DFT results

| Crystal | Method | Mean atomic volume [A^3/atom] | lab value |
|---|---|---|---|
| antiperovskite Sc3BPb | optB88-vdW | 20.4 | volume 19.75 Å³/atom (diffraction) |